Simulation summary

| crystal | space group | case | experimental value | functional | atomic volume [Å^3/atom] |
|---|---|---|---|---|---|
| Ta2O5 | Pmm2 | +2% biaxial strain in the (001) plane | unstrained Ta2O5 (Pmmm): volume = 12.73 Å³/atom (diffraction) | GGA-PBEsol | 12.7 |
| HfZrNbN₃ | P3m1 | +4.5% uniaxial strain parallel to [0001] | - | GGA-PBEsol | 11.4 |
| Pt6TiSi2 | P-6 | -2% biaxial strain in the (0001) plane | - | GGA-PBEsol | 14.6 |
| Ga2AlN3 | P63mc | - | - | r²SCAN | 11.1 |
| LaScF₆ | P3̄m1 | - | - | SevenNet-l3i5+D3(BJ) (machine-learned potential) | 14.8 |
| Zr₃VC₄ | Pm3̄m | (110) in-plane biaxial strain of +1% | - | r²SCAN | 12.3 |
| NaSc₂LiO₄ | C2/m | - | - | WC | 11.0 |
| ScTaFe₃Pt₃ | P4̄m2 | (001) in-plane biaxial strain of +1% | - | PET-OMat-S (machine-learned potential) | 14.8 |